Simulation summary

ClBr (P2$_1$/c, #14) was studied in B3LYP, where its calculated band-gap energy equals 2.83 eV.

L12 PtNi$_3$ ((111)-plane biaxial strain: +2%) was studied in DFT-r2SCAN, where its calculated band-gap energy equals 0.00 eV.

TiW$_2$S$_8$ (P$\bar{3}$m1, #164) was studied in MS0, where its calculated band-gap energy equals 0.54 eV.

Within HSE06+D3, NbS3-I (P-1) (-1.6% biaxial strain in the (001) plane) is found to have a calculated band-gap energy of 1.11 eV. Experiment gives unstrained NbS3 (P-1) a band gap of 1.0 eV (photoconduction edge).